DFT results

PBEsol run on MnTe in P6_3/mmc, hexagonal, +0.75% shear deformation between [0001] and [1-100] finished: magnetic moment = 0.00 μ_B/atom
PET-OMat-S (machine-learned potential) run on TaAs in I4_1md, tetragonal, -3% equibiaxial strain in (110) (remark: without LO-TO splitting) finished: highest optical phonon frequency at Γ = 298 1/cm; vs observed: unstrained TaAs (non-centrosymmetric body-centred tetragonal, I41md): highest zone-centre phonon = 260.9 cm⁻¹ (single crystal, 300 K, polarized Raman scattering)